Simulation summary

MnTi2O5 [Cmcm, no. 63] | PBE+U | a: 3.749 Å | lattice parameter b: 10.01 Å | cell length c: 10.38 Å
Ru2Co2Cu3Al7 [P4mm], at 12 GPa | GGA-PBE | magnetization M: 0.00 μB/atom
BaSrRu2O6 [Amm2, no. 38], +3% shear strain between [001] and [010] | SevenNet-0 (machine-learned potential) | strain energy: 1.801 meV per atom | shear stress: 1.464 GPa
SrPt2BiP [I4mm] | PET-OMat-S (machine-learned potential) | E_f: -0.59 eV atom⁻¹
FeAl2F9 [P-3m1, no. 164], +2% biaxial strain in the (0001) plane, other dimensions held | LDA | magnetization M: 0.42 μB/atom
ScPb2NbO6 [Pmm2, no. 25], -1.5% biaxial strain in the (010) plane | SevenNet-l3i5 (machine-learned potential) | strain energy: 3.852 meV per atom | average in-plane normal stress (+ tensile, − compressive): -2.969 GPa
Li2CuTeS3I [Cm] | GGA-PBE (remark: without LO-TO splitting) | top zone-centre optical mode: 363 cm⁻¹
HgZnTe2 [P3m1, no. 156] | GGA-PBEsol | average volume per atom: 31.2 Å³ per atom
FeCoGe2 [P21, no. 4] | SevenNet-l3i5 (machine-learned potential) | average volume per atom: 12.6 Å³ per atom
yttrium orthoaluminate [R-3c, no. 167] | PW91 (remark: doubtful: it includes the strain energy of another functional's geometry) | ΔE relative to Pm-3m: -103.8 meV per atom
NdS [Fm-3m], +2.4% uniaxial strain along [001], other dimensions held | CHGNet 0.3.0 (machine-learned potential) | lowest optical phonon frequency at Γ (imaginary shown as negative): 148.8 cm⁻¹
Sr2NbTiO6 [P4/mmm, no. 123], -3% biaxial strain in the (110) plane | PET-OMAD-S (machine-learned potential) | average volume per atom: 12.0 Å³ per atom
Au2V3S6Te [P-62m, no. 189] | PET-MAD-S 1.6 (machine-learned potential) | E_f: -0.80 eV atom⁻¹
VSnSe4 [P-3m1, no. 164] | LDA | magnetization M: 0.18 μB/atom
MgZnSe2 [P3m1, no. 156] | HSE06 | calculated E_g^dir: 2.651 eV
CuAu-I ordered InGaAs2, +1.6% biaxial strain in the (001) plane | r²SCAN | average volume per atom: 26.0 Å³ per atom
GaB2As3 [Imm2, no. 44], +1% biaxial strain in the (001) plane | revPBE | hole effective mass (harmonic mean over directions): 0.199 m₀ | strain energy: 2.098 meV per atom | average in-plane normal stress (+ tensile, − compressive): 1.923 GPa
B-Nb2O5 [C2/c] | r²SCAN | calculated E_g^dir: 3.192 eV; vs expt.: Nb2O5 (orthorhombic, Pbam): band gap = 3.5 eV
Cr5NiTe6 [P-3m1] | WC | mean density of states in a window of roughly ±0.4 eV centred on E_F: 0.608 states/eV per atom | spin polarization near the Fermi level: 45.36 % | maximum atom-resolved spin moment: 3.622 μB
wurtzite GaN [P63mc], -1% uniaxial strain along [1-100] | GGA-PBE | static dielectric constant ε_0: 10.8; vs expt.: unstrained GaN (P63mc): static permittivity = 9 (300 K)
ScIn2GaO6 [R3, no. 146], -0.75% biaxial strain in the (0001) plane | GGA-PBE | calculated E_g^dir: 2.665 eV
Te [Pm-3m], at 1 GPa | r²SCAN | average volume per atom: 31.9 Å³ per atom; vs expt.: Te (P3221) at ambient pressure: volume = 33.77 Å³/atom (diffraction)
KPdIn [F-43m] | GGA-PBE | a: 7.031 Å | density: 4.974 g/cm³ | average nearest-neighbour interatomic distance: 3.045 Å | shortest In–neighbor distance in the first coordination shell: 3.045 Å | longest In bond length in the first coordination shell: 3.045 Å
Sr2ZrNbO6 [P4/mmm] | GGA-PBE | mean density of states in a window of roughly ±0.2 eV centred on E_F: 0.211 states/eV per atom